| Formula | Space group | System | Method | Remark | Result | measured |
|---|---|---|---|---|---|---|
| rhombohedral Co6MnTi2As6 | R-3 | - | r2SCAN | - | volume 14.7 Å³ per atom | - |
| CoRhAs2P2 | Pc | - | HSE06 | - | onset of strong absorption (10 per μm) 1.536 eV; reflectance at 589 nm 44.20 %; refractive index at 589 nm 4.718; refractive index at 193 nm 1.847; extinction coefficient at 193 nm 2.572 | - |
| orthorhombic GaPd2Sc2 | Immm | Ga_i⁰ defect, 30-atom cell | r2SCAN | - | density of states within about 0.4 eV of the Fermi level 0.596 states/eV per atom | - |
| tetragonal GeS2 | I-42d | I_S defect, 1 in 20 | HSE06 | - | lattice constant c 9.021 Å; mean distance from the doped site to its 2 nearest neighbours 2.790 Å; change in volume per atom 4.892 % | - |
| monoclinic MoWNb | C2/m | (110) surface, 7.8 Å film | r2SCAN | - | mean distance to the nearest neighbour 2.618 Å; distance between the film's outermost nuclei 6.369 Å; shortest distance between two atoms 2.539 Å | - |
| Zr8NO2 | P-3m1 | - | r2SCAN | - | lattice constant a 6.806 Å; lattice constant c 5.092 Å; density 6.307 g/cm³; mean distance to the nearest neighbour 2.144 Å; shortest distance between two atoms 2.082 Å | - |
| monoclinic RbH4VO2F4 | C2/c | H_i⁰ defect, 24-atom cell | r2SCAN | - | computed widest gap near the Fermi level 3.841 eV; computed gap between filled and empty levels 0.000 eV | - |
| monoclinic Sc5CO5 | C2/m | - | r²SCAN+D3(BJ) | - | density of states within about 0.4 eV of the Fermi level 0.184 states/eV per atom | - |
| orthorhombic Ga2Pd3Mg3 | Cmcm | - | PBEsol | without LO-TO splitting | highest zone-center phonon frequency 321 cm⁻¹ | - |
| orthorhombic MoTiW2Te8 | Pmm2 | Ti_Te⁰ defect (next to 1 Mo and 2 W), 24-atom cell, from the pure elements | rev-vdW-DF2 | doubtful: it includes the strain energy of another functional's geometry | formation energy 2.01 eV | - |
| tetragonal Sn4AgPd | P4/mmm | (101) surface, 3.8 Å film | rev-vdW-DF2 | doubtful | density of states within about 0.2 eV of the Fermi level 0.564 states/eV per atom | - |
| CrB-type YSi | - | Hf_Y defect, 1 in 16 | r2SCAN | - | substitution energy 0.69 eV | - |
| A15 SnMo3 | Pm-3n | Pb_Sn defect, 1 in 8 | LDA (VWN) | - | density of states within about 0.4 eV of the Fermi level 0.599 states/eV per atom | - |
| Ba2CuZn | P63/mmc | Fe substituting for Cu, 1 in 8 | r2SCAN | - | density of states within about 0.4 eV of the Fermi level 0.801 states/eV per atom; largest spin moment on one atom 2.960 μB | - |
| trigonal TiZr2Pb3O9 | P3m1 | Ti_Pb⁰ defect (site 2 of 3), 30-atom cell | r2SCAN | - | net spin moment of the cell 2 μB | - |
| NbZr2Se6 | - | As_Se defect (next to 1 Nb and 2 Zr) in a sheet, 1 in 18 | r²SCAN+D3(BJ)-ATM | doubtful | density of states within about 0.4 eV of the Fermi level 0.336 states/eV per atom | - |
| cubic GaPd2Mg | Fm-3m | (110) surface, 6.5 Å film | r2SCAN | - | density of states within about 0.2 eV of the Fermi level 0.379 states/eV per atom | - |
| orthorhombic Ac2KCsCl8 | Imma | - | r2SCAN | - | energy of mixing from KAcCl4 and CsAcCl4 in the Fd-3m structure -0.925 meV/atom | - |
| β-NaN3 | - | C_N defect (4-fold site), 1 in 39 | HSE06 | - | computed widest gap near the Fermi level 2.847 eV; computed gap between filled and empty levels 1.809 eV; net spin moment of the cell 1 μB; largest spin moment on one atom 0.233 μB | - |
| 1T-NbTe2 | - | 2D slab, 1 layer | r²SCAN+D3(BJ) | - | work function 4.72 eV | - |
| CaIrO3 | Cmcm | - | r2SCAN | - | lattice constant a 3.184 Å; lattice constant b 9.805 Å; lattice constant c 7.328 Å; density 8.138 g/cm³; mean distance to the nearest neighbour 2.079 Å; mean distance from Ir to its 6 nearest neighbours 2.028 Å | a = 3.146, b = 9.864, c = 7.299 Å (powder X-ray diffraction, on the paper's own axes) |
| Ga12Te5SeS4 | P2/m | - | vdW-DF2 | - | density of states within about 0.4 eV of the Fermi level 0.350 states/eV per atom | - |
| Co3ZnGa2 | P4/mmm | - | PBEsol | - | elastic constant C33 276.6 GPa; elastic constant C44 132.1 GPa; Poisson's ratio (Hill average) 0.288; longitudinal speed of sound in a polycrystal 5.923 km/s; transverse speed of sound in a polycrystal 3.232 km/s; elastic Debye temperature 477.2 K | - |
| trigonal CdPb2SeTe2 | P3m1 | S_Te defect (next to 6 Pb), 1 in 8 | HSE06 | - | computed widest gap near the Fermi level 0.764 eV; computed gap between filled and empty levels 0.764 eV | - |